Compound & Symmetry & System & Functional & Remark & Result & measured \\
\hline
CuCo4GaS8 & F-43m & holes & r2SCAN with spin–orbit coupling & The undoped crystal's own electrons and holes change the coefficient by 10 μV/K or more up to 10¹⁸ per cm³ at 600 K and up to 10²⁰ at 900 K, and the second set's often at heavier doping and lower temperature too. Those values, of which some even have their sign reversed, hang on the gap, and on giving electrons and holes the same relaxation time. r2SCAN usually makes a gap too narrow. HSE06 gives these bands a gap of 1.56 eV & highest power factor over relaxation time (300 K) 30 ×10¹⁰ W/(m K² s); highest power factor over relaxation time (600 K) 41 ×10¹⁰ W/(m K² s); highest power factor over relaxation time (900 K) 42 ×10¹⁰ W/(m K² s) & - \\
Sb3ZnZr5 & P63/mcm & - & r²SCAN & - & zero point swelling 0.32 % of volume; volume at 300 K 21.17 Å³/atom; density at 300 K 7.73 g/cm³; static bulk modulus 121 GPa; bulk modulus at 0 K 120 GPa; bulk modulus at 300 K 117 GPa & - \\
BClMg2N2 & Pbca & - & r²SCAN & - & rms displacement along one axis at 298 K (Mg) 0.107 Å; rms displacement along one axis at 298 K (B) 0.087 Å; rms displacement along one axis at 298 K (N) 0.089 Å; rms displacement along one axis at 298 K (Cl) 0.114 Å & - \\
GeO2 & C2 & - & r²SCAN & - & refractive indices for light polarised (at θ = 50° from z and φ = 0° from x) 1.611; refractive indices for light polarised (along b) 1.613; refractive indices for light polarised (at θ = 40° from z and φ = 180° from x) 1.619 & GeO2 (P3221): refractive index = 1.695 (single crystal, at 589 nm, in the basal plane, polarizing microscope) \\
As2Ni4Sb2Zr3 & I-42m & - & r²SCAN & - & highest phonon frequency 270 cm-1; highest longitudinal phonon frequency at gamma 268 cm-1; mean phonon frequency 178 cm-1; Debye temperature of the mean phonon frequency 341 K; widest phonon gap 0 cm-1; zero point energy 33.1 meV/atom & - \\
RbS2Tm & R-3m & - & r2SCAN+rVV10 and r2SCAN & - & strongest infrared line 182 cm-1; strongest infrared line's intensity 1046 km/mol; total infrared intensity 1318 km/mol; highest polar longitudinal frequency 301 cm-1 & - \\
MgO6SiTe & P-31c & 600 K & r²SCAN & - & lattice thermal conductivity (a) 8.8 W/(m K); lattice thermal conductivity (b) 8.8 W/(m K); lattice thermal conductivity (c) 3.6 W/(m K) & - \\
O5PTa & P4/n & - & r²SCAN & - & electronic permittivity 3.72; ionic permittivity 7.82; refractive index 1.93; birefringence 0.053; reflectance below the gap 0.100; electronic polarisability 9.43 Å³ per formula unit & - \\
CrOTe2Y & C2/m & 600 K & r²SCAN & - & cubic forces at classical thermal displacements percent of harmonic 26; four phonon percent of heat carrying phonons scattering 12; tunnelling percent of conductivity 11 & - \\
thortveitite-type In2O7Si2 & - & 600 K & r²SCAN & - & lattice thermal conductivity 4.5 W/(m K); isotopically pure lattice thermal conductivity 4.5 W/(m K); lattice thermal conductivity in 100 nm grains 3.3 W/(m K); lattice thermal diffusivity 1.5 mm²/s; isochoric heat capacity 3.04 MJ/(m³ K); heat capacity weighted anharmonic linewidth percent of frequency 3.9 & - \\
N4ScZr3 & Pm-3m & - & r²SCAN & - & superconducting temperature at other mu star (0.10) 8.3 K; superconducting temperature at other mu star (0.16) 3.5 K & - \\
Cl2Eu & Pnma & - & r2SCAN+rVV10 and HSE06 & - & highest polar longitudinal frequency 246 cm-1 & - \\
CrLaO3 & R-3c & 300 K & r2SCAN+U & - & cubic forces at classical thermal displacements percent of harmonic 14; four phonon percent of heat carrying phonons scattering 17; tunnelling percent of conductivity 10 & - \\
Ca3MnNiO6 & R-3c & 600 K & r2SCAN+U & - & lattice thermal conductivity within one 100 nm grain (a) 2.1 W/(m K); lattice thermal conductivity within one 100 nm grain (b) 2.1 W/(m K); lattice thermal conductivity within one 100 nm grain (c) 3.1 W/(m K) & - \\
Sc2Se3 & Fddd & - & r²SCAN & - & band gap's slope at 300 K (by thermal expansion) 0.11 meV/K; band gap's zero point shift (by thermal expansion) 17 meV; band gap's shift at 300 K (by thermal expansion) 41 meV & - \\
Al2As2CaO7 & R32 & p-type transport & HSE06 with spin–orbit coupling & The holes are so heavy that they may hop rather than move in bands, which the calculation assumes & Seebeck coefficient at 600 K (doping 1e+18 per cm³) 837 μV/K; Seebeck coefficient at 600 K (doping 1e+19 per cm³) 639 μV/K; Seebeck coefficient at 600 K (doping 1e+20 per cm³) 441 μV/K; Seebeck coefficient at 600 K (doping 1e+21 per cm³) 245 μV/K & - \\
O5P2 & Fdd2 & - & r²SCAN & - & highest polar longitudinal frequency 1410 cm-1 & - \\
Ba2ZnO3 & C2/c & at 300 K & r²SCAN & - & frequency below which heat is carried (50%) 38 cm-1; frequency below which heat is carried (90%) 124 cm-1 & - \\
Ta6S & P-1 & at 600 K & r²SCAN & metallic, and in good metals electrons carry most of the heat; the lattice part leaves out scattering by electrons, so may be too high & lattice thermal conductivity 3.5 W/(m K); isotopically pure lattice thermal conductivity 3.5 W/(m K); lattice thermal conductivity in 100 nm grains 2.5 W/(m K); lattice thermal diffusivity 1.5 mm²/s; isochoric heat capacity 2.33 MJ/(m³ K); heat capacity weighted anharmonic linewidth percent of frequency 1.7 & - \\
geikielite (MgO3Ti) & - & - & r²SCAN & - & rms displacement at 298 K (Mg, c) 0.073 Å; rms displacement at 298 K (Mg, perpendicular to c) 0.071 Å; rms displacement at 298 K (Ti, c) 0.061 Å; rms displacement at 298 K (Ti, perpendicular to c) 0.061 Å; rms displacement at 298 K (O, c) 0.073 Å; rms displacement at 298 K (O, perpendicular to c) 0.069 Å & - \\
CdSe4Zn3 & Amm2 & 300 K & r2SCAN+rVV10 & - & frequency below which heat is carried in 100 nm grains (50%) 56 cm-1; frequency below which heat is carried in 100 nm grains (90%) 115 cm-1 & - \\
low cordierite Al4Mg2O18Si5 & - & - & r²SCAN & - & energy above hull 0.0 meV/atom; cohesive energy 6.32 eV/atom; density 2.50 g/cm³ & density = 2.513 g/cm³ (cordierite, X-ray diffraction) \\
half-Heusler AuMgSn & - & - & r²SCAN & - & plasma energy 6.8 eV; root mean square Fermi speed 1.09 ×10⁶ m/s; coupling weighted logarithmic mean phonon energy 12 meV; coupling weighted root mean square phonon energy 16 meV; lambda times mean square phonon energy 83 meV²; phonon energy below which half of lambda lies 15 meV & - \\
NaMnZr2F11 & C2/m & - & r2SCAN+U & has imaginary modes & most imaginary phonon frequency -57 cm-1; highest phonon frequency 663 cm-1; highest longitudinal phonon frequency at gamma 663 cm-1 & - \\
Cd2BeO3 & Cmc21 & at 600 K & r²SCAN & - & lattice thermal conductivity within one 100 nm grain (a) 1.8 W/(m K); lattice thermal conductivity within one 100 nm grain (b) 2.0 W/(m K); lattice thermal conductivity within one 100 nm grain (c) 2.6 W/(m K) & - \\
8H hexagonal BaMnO3 & - & 300 K & r2SCAN+U & - & frequency below which heat is carried in 100 nm grains (50%) 91 cm-1; frequency below which heat is carried in 100 nm grains (90%) 363 cm-1 & - \\
YAgOS & Pcca & - & HSE06 & - & electronic permittivity 5.93; refractive index 2.44; birefringence 0.087; reflectance below the gap 0.175; electronic polarisability 10.3 Å³ per formula unit & - \\
LiTa3O8 & C2/c & holes & HSE06 with spin–orbit coupling & - & Seebeck coefficient at 300 K (doping 1e+18 per cm³) 618 μV/K; Seebeck coefficient at 300 K (doping 1e+19 per cm³) 421 μV/K; Seebeck coefficient at 300 K (doping 1e+20 per cm³) 229 μV/K; Seebeck coefficient at 300 K (doping 1e+21 per cm³) 86 μV/K & - \\
S3SeZr2 & C2/m & - & r2SCAN with spin–orbit coupling & The undoped crystal's own electrons and holes change the coefficient by 10 μV/K or more up to 10¹⁹ per cm³ at 900 K, and the second set's often at heavier doping and lower temperature too. Those values hang on the gap, and on giving electrons and holes the same relaxation time. r2SCAN usually makes a gap too narrow. HSE06 gives these bands a gap of 1.26 eV & undoped Seebeck coefficient (600 K) -192 μV/K; undoped Seebeck coefficient (900 K) -163 μV/K & - \\
Cd2CuGaTe4 & I-42m & - & r2SCAN with spin–orbit coupling & The undoped crystal's own electrons and holes change the coefficient by 10 μV/K or more up to 10¹⁹ per cm³ at 900 K, and the second set's often at heavier doping and lower temperature too. Those values hang on the gap, and on giving electrons and holes the same relaxation time. r2SCAN usually makes a gap too narrow. HSE06 gives these bands a gap of 1.09 eV & undoped Seebeck coefficient (600 K) -370 μV/K; undoped Seebeck coefficient (900 K) -243 μV/K & - \\
MnSe5Zn4 & Cm & - & r²SCAN & - & nearest neighbours (Zn–Se) 2.45 Å; nearest neighbours (Mn–Se) 2.51 Å & - \\
B6Ba7O18Pd & R-3 & n-type carriers & r2SCAN with spin–orbit coupling & The electrons are so heavy that they may hop rather than move in bands, which the calculation assumes & Seebeck coefficient at 300 K (doping 1e+18 per cm³) -781 μV/K; Seebeck coefficient at 300 K (doping 1e+19 per cm³) -583 μV/K; Seebeck coefficient at 300 K (doping 1e+20 per cm³) -384 μV/K; Seebeck coefficient at 300 K (doping 1e+21 per cm³) -177 μV/K & - \\